PBEsol gives NaCl-type BaSe (+1% biaxial strain in (001), no Poisson relaxation) an E(ε) − E(0) of 2.023 meV atom⁻¹ and a mean in-plane stress σ∥ (positive = tensile) of 1.003 GPa.
PBEsol gives CaTl (space group Pm-3m, #221) (using the CaHg cell parameters) a mean density of states in a window of roughly ±0.2 eV centred on EF of 0.438 states/eV per atom.
GW (G₀W₀@PBE) predicts that rock-salt CaSe (space group Fm-3m) (-1% biaxial strain in the (001) plane) has a theoretical min. direct gap of 4.563 eV. As measured, unstrained CaSe (NaCl type, Fm-3m) has a smallest direct gap of 4.9 eV (single crystal, 2 K, direct gap at X point).
PBE gives HgS (space group P3121, #152) (remark: doubtful: it includes the strain energy of another functional's geometry) an energy relative to zinc blende of 173.2 meV atom⁻¹.
LDA gives AuRbTe (space group P63/mmc, #194) a formation energy from the elements of -0.66 eV/atom.
SCAN gives GePt2SiTi2 (space group P-4m2, #115) (sheared by +6.75% between the [001] and [110] axes) a theoretical energy band gap of 0.87 eV.
r2SCAN predicts that Al (+1% biaxial strain in (110), no Poisson relaxation) has a theoretical energy band gap of 0.00 eV. In the lab, unstrained Al (Fm-3m) shows a band gap of 0 eV (a metal, no gap).
r2SCAN predicts that TiHfCO (space group P4/mmm) (on the lattice of TiHfCN) has a phonon-limited in-plane resistivity ρab at 300 K of 22.96 μΩ·cm, a 300 K lattice-scattering resistivity along c of 29.87 μΩ·cm, a λep of 0.828 and an average distance an electron travels between collisions at 300 K of 3.622 nm.
LDA gives Li2NaSb (space group Fm-3m, #225) a V/N of 18.4 A^3/atom.
PBEsol predicts that cubic BiK3 (space group Fm-3m, #225) has a V/N of 39.1 A^3/atom. In the lab, BiK3 (P63/mmc) shows a volume of 45.17 Å³/atom (diffraction).
MS2 gives antifluorite Rb2Se (ε_biax = +1.5% in the (001) plane) a V/N of 44.1 A^3/atom. In the lab, unstrained Rb2Se (Fm-3m) shows a volume of 42.97 Å³/atom (diffraction).
r2SCAN gives α-ThSi2-type LaSi2 (space group I41/amd, #141) (remark: doubtful; without LO-TO splitting) a highest phonon wavenumber at q = 0 (without LO–TO splitting) of 417 cm^-1.